MoNbN (P4/nmm, tetragonal), (001) in-plane biaxial strain of -2%; DFT (PBEsol); near-Fermi-level density of states (DOS, window half-width ≈ 0.2 eV): 0.271 states/eV per atom; strain energy: 21.73 meV atom⁻¹; average of the two in-plane principal stresses (tension taken as positive): -14.74 GPa
L12 Pd3Pt; MS0; near-Fermi-level density of states (DOS, window half-width ≈ 0.2 eV): 1.651 states/eV per atom; ⟨vF⟩: 3.043 10⁵ m/s
WSnSe2Te2 (P3m1, trigonal); DFT-LDA; near-Fermi-level density of states (DOS, window half-width ≈ 0.2 eV): 0.288 states/eV per atom
L10 PtFe, lattice parameters set to RuPt values; DFT (PBEsol); near-Fermi-level density of states (DOS, window half-width ≈ 0.2 eV): 0.654 states/eV per atom; ⟨vF⟩: 5.072 10⁵ m/s; spin polarisation in the vicinity of the Fermi level: -39.76 %; largest atomic spin magnetic moment: 2.969 Bohr magnetons; vs expt.: PtFe (P4/mmm): ordered moment = 2.8 μB (for Fe, by neutron diffraction, on a bulk sample)
MoP2 (C2/m); WC; near-Fermi-level density of states (DOS, window half-width ≈ 0.2 eV): 0.231 states/eV per atom
Ni6VTa (Cmmm, orthorhombic), uniaxial strain ∥ [100]: +3%, transverse dimensions constant; r2SCAN+SOC; near-Fermi-level density of states (DOS, window half-width ≈ 0.2 eV): 0.537 states/eV per atom
Ca2ScN3 (Immm); DFT (PBEsol) (remark: doubtful: a missing or small moment may come from starting with too little spin, or none); near-Fermi-level density of states (DOS, window half-width ≈ 0.2 eV): 0.923 states/eV per atom; polarization-averaged intraband plasma energy: 3.819 eV; directionally averaged resistivity–mean free path product: 10.02 10⁻¹⁶ Ω m²
WAs2 (C2/m, monoclinic), (001) in-plane biaxial strain of +0.5%; MS-B86bl; near-Fermi-level density of states (DOS, window half-width ≈ 0.2 eV): 0.376 states/eV per atom; strain energy: 0.764 meV atom⁻¹; average of the two in-plane principal stresses (tension taken as positive): 1.491 GPa
ordered TlAl0.5Ga0.5S2 (I-42m, tetragonal); HSE06 hybrid DFT; near-Fermi-level density of states (DOS, window half-width ≈ 0.2 eV): 0.056 states/eV per atom
IrCr2 (Cmcm, orthorhombic), applied [100]–[010] shear of +1.12%; BEEF-vdW; near-Fermi-level density of states (DOS, window half-width ≈ 0.2 eV): 1.250 states/eV per atom; strain energy: 0.707 meV atom⁻¹; shearing stress (τ): 1.585 GPa
TlNb8 (Fmmm, orthorhombic); mBEEF; near-Fermi-level density of states (DOS, window half-width ≈ 0.2 eV): 0.926 states/eV per atom
NbWTiC3 (P3m1, trigonal); WC; near-Fermi-level density of states (DOS, window half-width ≈ 0.2 eV): 0.376 states/eV per atom